Simulation summary

| compound | symmetry | system | functional | result | experiment |
|---|---|---|---|---|---|
| tetragonal zircon bismuth vanadium tetraoxide | I41/amd | +0.8% biaxial strain in the (001) plane | MACE-MPA-0 (machine-learned potential) | cell volume per atom 15 Å^3/atom | unstrained BiVO4 (I41/amd): volume = 14.63 Å³/atom (diffraction) |
| PdNiIn2 | P4/mmm | - | MGGAC | average DOS within approximately ±0.2 eV of the Fermi level 0.350 states/eV per atom; Fermi-surface average of v_F 8.771 10⁵ m/s | - |
| BaCu2O2 | I41/amd | +4.5% shear strain between [100] and [001] | sX-LDA | calculated E_gap 3.0 eV | - |
| Mg3N2 (trimagnesium dinitride) | P63/mmc | +3% biaxial strain in the (0001) plane | optB88-vdW | cell volume per atom 14 Å^3/atom | - |